Simulation summary

monoclinic InVO$_4$ (#12) | r2SCAN | atomic volume: 13.8 Å³ per atom [measured: InVO4 (Cmcm): volume 13.53 Å³/atom (diffraction)]
orthorhombic InGaN$_2$(100) [wurtzite (11-20)]/orthorhombic AlGaN$_2$(010) [wurtzite (10-10)] heterojunction, lattice match 2 | r2SCAN+rVV10 with HSE06 band edges | hole barrier from InGaN$_2$ into AlGaN$_2$: 1.15 eV | electron barrier from AlGaN$_2$ into InGaN$_2$: -1.64 eV